Simulation summary

Calculations on Cs2YScSe4 (space group P-3m1) (+1.2% biaxial strain in the (11-20) plane) with BEEF-vdW yield a volume per atom of 32 A^3/atom.
Calculations on AgPdSn (space group F-43m) with r2SCAN yield an incompressibility of 100 GPa.
With HSE06+D3, we obtain for cyclohexaselenium (Se) (pressure: 4.5 GPa) a c lattice constant of 4.064 Å, a density of 5.713 g/cm3 and a volume change of -22.55 %. As measured, Se (rhombohedral Se6 (cyclohexaselenium), R-3) at ambient pressure has a = 11.362, c = 4.429 Å (293 K, X-ray diffraction). As measured, Se (rhombohedral Se6, R-3) at ambient pressure has a density of 4.71 g/cm³.
With HSE06, we obtain for Sn3O4 (space group P21/c) (+1.5% uniaxial deformation along [001]) a calculated minimum vertical band gap of 2.811 eV.
With r2SCAN, we obtain for AlHf4C3 (space group P63/mmc) (-1% biaxial strain parallel to (11-20)) a density of states N(E) averaged over approximately EF ± 0.4 eV of 0.205 states/eV per atom, an energy relative to the unstrained structure of 3.814 meV per atom and a mean in-plane stress (negative in compression) of -4.258 GPa.
With LDA, we obtain for Fe2CoB2 (space group Immm) a density of states N(E) averaged over approximately EF ± 0.2 eV of 0.809 states/eV per atom, a spin polarization ratio near the Fermi energy of -26.67 % and a highest spin magnetic moment among all atomic sites of 1.513 μB.
With rVV10, we obtain for C14H4S12 (space group P21) (-2.4% uniaxial strain along [100], other dimensions held) (remark: doubtful: the cell isn't fully relaxed) an energy relative to the unstrained structure of 0.988 meV per atom and a σ (uniaxial, tension positive) of -0.889 GPa.
With PBEsol, we obtain for CaCu2GeTe4 (space group I-42m) a conduction-band effective mass of 0.45 m_0.
Calculations on BiSnAg2Te4 (space group Imma) (Imma site ordering, fraction of unlike pairs = 62%) with r2SCAN yield a density of states N(E) averaged over approximately EF ± 0.4 eV of 0.388 states/eV per atom and an energy relative to the ordered P2/m structure of 55.00 meV per atom.
Calculations on AgGdOSe (space group P4/nmm) with SevenNet-l3i5 (machine-learned potential) yield a Hill shear modulus of 27.08 GPa, a Young's modulus (Voigt–Reuss–Hill average) of 71.91 GPa, a single-crystal elastic constant C11 of 130.6 GPa, a single-crystal elastic constant C12 of 63.79 GPa, a single-crystal elastic constant C13 of 44.83 GPa and a single-crystal elastic constant C33 of 82.79 GPa.
With r2SCAN+rVV10, we obtain for NiAs-type IrSn (space group P63/mmc) (at 12 GPa) a volume per atom of 18 A^3/atom. Measurements on IrSn (P63/mmc) at ambient pressure find a volume of 19.05 Å³/atom (diffraction).
Calculations on SnHfS2Se2 (space group Cm) with rVV10 yield a ΔEf of -0.9 eV atom⁻¹.